DFT results

According to DFT (r2SCAN), cubic NbRh3 (space group Pm-3m, #221) has a polycrystalline shear modulus G of 159 GPa, a polycrystalline elastic modulus E of 399 GPa, an orientation-averaged Poisson's ratio of 0.257, an elastic stiffness constant C11 of 432 GPa, an elastic stiffness constant C12 of 196 GPa and an elastic stiffness constant C13 of 196 GPa. At the DFT (LDA) level, B1 RbCl shows an atomic volume of 32.4 Å3/atom. In experiments on RbCl (Fm-3m), the volume is 35.63 Å³/atom (diffraction). According to optB86b-vdW, Pb2NbO2(SeO3)2Cl (space group P21) has a cell length a of 8.486 angstrom, a lattice parameter b of 5.436 angstrom, a c-axis lattice parameter of 10.733 angstrom and a lattice parameter β of 111.37 deg. According to optB88-vdW, GaSb (remark: without LO-TO splitting) has a highest Γ-point phonon frequency of 210 cm^-1. Measurements on it find a highest zone-centre phonon of 225.6 cm⁻¹ (zinc blende, Raman scattering).